Calculations on a 2D sheet of GeSb<sub>2</sub>STe<sub>3</sub> (-3% uniaxial strain in its plane, at right angles to a shortest lattice vector) with GGA-PBEsol yield a strain energy of 5.391 meV/atom and a uniaxial membrane stress (negative in compression) of -2.654 N/m.

With PET-OMat-S+D3(BJ) (machine-learned potential), we obtain for In3GaSe2S2 (space group P3m1) (-3% biaxial strain in the (0001) plane) a lowest zone-center optical phonon frequency (negative if imaginary) of 20.10 1/cm.

With GGA-PBEsol, we obtain for zinc blende ZnS (space group F-43m) a volume of 19.2 Å3/atom. In experiments on it, the volume is 19.09 Å³/atom (diffraction).

Calculations on Li<sub>5</sub>NCl<sub>2</sub> (space group R-3m) (-1.5% uniaxial strain along [1-100]) with HSE06 hybrid DFT yield a calculated E<sub>gap</sub> of 3.10 eV.

Calculations on W2MoO9 (space group Cmmm) (+0.5% biaxial strain in the (001) plane) with GGA-PBE yield a volume of 15.5 Å3/atom.

Calculations on Sn<sub>2</sub>CSi (space group P-4m2) with PW91 yield a volume of 22.0 Å3/atom.

With MS2, we obtain for AlScO<sub>3</sub> (space group R3c) a calculated minimum vertical band gap of 5.424 eV.

Calculations on SnSiO4 (space group C2) with PBEsol+D3 yield a ΔE<sub>f</sub> of -2.02 eV/atom.

Calculations on BiTeCl (space group P6<sub>3</sub>mc) with r²SCAN+D3(BJ) yield a volume of 32.9 Å3/atom.

Calculations on TiTaMo4 (space group P2/m) with r2SCAN meta-GGA yield a shortest center-to-vertex distance in the Ti coordination polyhedron of 2.730 Å and a first-shell Ti bond distance (max.) of 3.146 Å.

With GGA-PBEsol, we obtain for SnAl<sub>2</sub>Ga<sub>2</sub>O<sub>8</sub> (space group C2/m) (+2% biaxial strain in the (100) plane) (remark: doubtful) an orientationally averaged effective hole mass (harmonic average) of 2.927 m_e.

With rigid-ion Morse (force field), we obtain for TiSi<sub>2</sub>O<sub>6</sub> (space group C2) (+0.8% uniaxial strain along [010]) a volume of 14.5 Å3/atom.

Calculations on ordered W<sub>0.5</sub>Mo<sub>0.5</sub>N (space group Pmm2) (+4.5% shear strain between [001] and [100]) with MACE-MPA-0 (machine-learned potential) yield a strain energy of 11.16 meV/atom and a τ of 8.053 GPa.

Calculations on a sheet of Bi2SeTe2 with DFT-LDA (remark: doubtful) yield a VBM depth below vacuum of 6.08 eV.

With r2SCAN meta-GGA, we obtain for SnTiBa<sub>2</sub>O<sub>6</sub> (space group P4/mmm) (-1.2% uniaxial strain along [001]) a calculated minimum vertical band gap of 3.293 eV.

With r²SCAN+D3(BJ), we obtain for rutile MgF<sub>2</sub> (-3.6% biaxial strain in the (001) plane) a static dielectric constant κ of 5.2. Measurements on unstrained MgF2 (P42/mnm) find a static permittivity of 5.1 (ceramic, hot-pressed).

With GGA-PBEsol, we obtain for stannite-type GaZn<sub>2</sub>CuS<sub>4</sub> (-1.5% uniaxial strain along [001]) (remark: doubtful) a static dielectric constant κ of 9.8.

With PET-OMAD-S (machine-learned potential), we obtain for ordered GeS<sub>0.5</sub>Se<sub>0.5</sub> (space group R-3m) a shear modulus (VRH average) of 35.05 GPa, an E<sub>VRH</sub> of 89.29 GPa, an elastic tensor component C<sub>11</sub> of 110.7 GPa, an elastic tensor component C<sub>12</sub> of 33.73 GPa, an elastic tensor component C<sub>13</sub> of 53.14 GPa and an elastic tensor component C<sub>33</sub> of 91.08 GPa.

With PBE+D3(BJ), we obtain for MoTiSe<sub>2</sub>Te<sub>2</sub> (space group P-6m2) a crystal density of 6.909 g cm⁻³, an average distance from each atom to its closest neighbor of 2.647 Å, a lattice parameter along the a axis of 3.409 Å, a c-axis length of 13.30 Å and an avg. NN distance at the Ti site (6 neighbors) of 2.738 Å.

Calculations on PtHfSiP (space group P4/nmm) with GGA-PBEsol yield a crystal density of 11.48 g cm⁻³, an average distance from each atom to its closest neighbor of 2.610 Å, a lattice parameter along the a axis of 3.696 Å, a c-axis length of 9.161 Å and an avg. NN distance at the Hf site (12 neighbors) of 2.866 Å.

Calculations on SnSi7Ge8 (space group P-4m2) with GGA-PBEsol yield an incompressibility of 78 GPa.

Calculations on Lu2YSc3O9 (space group P3m1) with r2SCAN meta-GGA yield an average electron effective mass of 1.38 m_e.

With GGA-PBE, we obtain for MgZnO2 (space group P4/mmm) (+3% biaxial strain in the (001) plane) a strain energy of 11.99 meV/atom and a half-trace of the in-plane stress tensor (compression negative) of 6.183 GPa.

Calculations on Al<sub>2</sub>InScN<sub>4</sub> (space group Imma) (Imma order with 46% unlike pairs) with SevenNet-l3i5 (machine-learned potential) yield a volume of 10.3 Å3/atom.